Computed values

NbWCu2Rh2 [Imm2] by WC (remark: doubtful: it includes the strain energy of another functional's geometry) -> E_form 0.05 eV atom⁻¹
Mg2Cu2BiSb [P-4m2] by DFT (PBEsol) -> second-order elastic constant C33 108.2 GPa, second-order elastic constant C44 41.89 GPa, Poisson's ratio (Voigt–Reuss–Hill average) 0.284, polycrystalline longitudinal sound velocity 4.101 km s⁻¹, polycrystalline transverse sound velocity 2.254 km s⁻¹, Debye temperature ΘD from the average sound velocity 274.0 K
alpha-Si3N4 [P31c], shear strain of +5.4% between the [0001] and [11-20] directions by HSE06 hybrid DFT -> calculated smallest valence-to-conduction band gap at the same k-point 6.072 eV, strain energy per atom 13.03 meV atom⁻¹, shear stress 7.446 GPa [experiment: unstrained Si3N4 (P31c): optical gap = 5.6 eV (powder, diffuse reflectance edge)]
Ba2GaVO6 [Fm-3m], at the lattice parameters of Ba2GaNbO6 by SCAN -> calculated band gap 1.64 eV